Compound; Space group; Case; measured; Functional; Remark; Result
Fe3Sn; Pmmn; -; Fe3Sn (P63/mmc): ordered moment 2.27 μB (single crystal, for Fe, 2 K, SQUID saturation magnetisation per Fe), saturation magnetisation 1.48 T (300 K); r2SCAN meta-GGA; -; "largest atomic moment 2.84 μB; magnetisation 1.66 T; size of the spin polarisation at Fermi level 32 %; lead of parallel spins over the best other order 20 meV per magnetic atom"
Cu2RuCa3; P21/m; -; -; r2SCAN meta-GGA; -; net moment 0.00 μB/atom
GaB; P-1; -; -; r2SCAN meta-GGA; -; volume 13.6 Å³/atom
Mo2MgO4; Fd-3m; -; -; r2SCAN meta-GGA; -; energy of formation -2.07 eV/atom
cotunnite-type zirconia; -; -; ZrO2 (phase not stated): band gap 5.8 eV (indirect); HSE06 hybrid DFT; -; calculated band gap 4.44 eV
Ni5Fe5Si6; Amm2; -; -; r2SCAN meta-GGA; -; "shear modulus 79 GPa; Young's modulus 209 GPa"
kagome-staircase nickel orthovanadate; -; -; bulk modulus 139 GPa (orthorhombic, kagome staircase, 298 K, third-order Birch-Murnaghan fit, hydrostatic data to 7.6 GPa, high-pressure powder XRD); r²SCAN+U; -; bulk modulus 142 GPa
Ni3VP3; Pnma; -; -; r²SCAN+rVV10; -; energy of formation -0.59 eV/atom
BF6P; P21; -; -; r²SCAN+rVV10; -; volume 14.7 Å³/atom
TaSiN2H; P3m1; (01-13) surface; -; r²SCAN+rVV10; may be polar; surface energy 2.07 J/m2
SnFe4V2Ge; P4/mmm; double counting: fixed, bands: pbesol, kelvin: 600; -; PBEsol+DMFT at 600 K with a fixed double counting, paramagnetic; -; "paramagnet's gap by DMFT 0.0 eV; mass enhancement by DMFT 2.18; electronic heat capacity coefficient γ by DMFT, per formula unit 70.8 mJ/(mol K²); paramagnet's largest lasting local moment along one axis by DMFT 0.77 μB; largest instantaneous local moment along one axis by DMFT 1.85 μB"
Be4KP3; P-43m; -; -; r2SCAN meta-GGA; -; bulk modulus 67 GPa
ZnPt2Sc; Fm-3m; -; -; r2SCAN meta-GGA; -; net moment 0.00 μB/atom
Hg3BiSe4I; P63mc; -; -; DD-r²SCANH with spin-orbit coupling; -; calculated band gap 1.94 eV
Ta2AgYTe6; P-1; -; -; r²SCAN+rVV10; -; energy above competing phases 40 meV/atom
Al2Si2O7; P-1; (0 1 0) face; -; r2SCAN meta-GGA; -; ionization energy 7.92 eV
CuW2O6; P-1; -; -; r2SCAN meta-GGA; -; volume 13.4 Å³/atom
RhFe2; Pmma; -; -; r2SCAN meta-GGA; -; "largest atomic moment 3.29 μB; magnetisation 2.12 T; size of the spin polarisation at Fermi level 15 %; lead of parallel spins over the best other order 72 meV per magnetic atom"
NiOsO4H; Pm; -; -; r²SCAN+U; -; calculated band gap 0.00 eV
WAl6O12; P-1; (0 1 -1) face; -; r2SCAN meta-GGA; -; surface energy 0.80 J/m2
MoSbO4; Cc; -; -; r²SCAN+U; -; "density 5.81 g/cm³; energy above competing phases 42 meV/atom"
BeCoW; Imma; (1 0 3) face; -; r2SCAN meta-GGA; -; work function 4.70 eV
GaBi3Se6; Pnma; -; -; r2SCAN meta-GGA; -; volume 29.1 Å³/atom
SrMnGa2O6; P21/c; -; -; r²SCAN+U; -; energy of formation -2.29 eV/atom
Mn2CoSi3; Pnma; -; -; r2SCAN meta-GGA; -; net moment 0.00 μB/atom
CsBi2VO6; P21/m; -; -; r²SCAN+rVV10; -; volume 18.1 Å³/atom
AuCd2TlS4; I4/m; -; -; r²SCANh; -; "calculated least direct gap 1.41 eV; density 6.59 g/cm³; energy above competing phases 108 meV/atom"
GaPd7Mn13; C2; -; -; r2SCAN meta-GGA; -; volume 14.7 Å³/atom
Sc4As3; Pnma; -; -; r²SCAN+rVV10; -; "density 4.53 g/cm³; energy above competing phases 127 meV/atom; cohesive energy 5.01 eV/atom; states at Fermi level 0.70 per eV per atom"
NiCe; Fd-3m; spin polarisation off; NiCe (Cmcm): band gap 0 eV (a metal, no gap); r2SCAN meta-GGA; -; calculated band gap 0.00 eV
ScBrCl; P63mc; -; -; r²SCAN+rVV10; -; "density 3.69 g/cm³; energy above competing phases 8 meV/atom; cohesive energy 4.36 eV/atom"
Ca3Nb4O12F2; R-3m; -; -; r2SCAN meta-GGA; -; net moment 0.00 μB/atom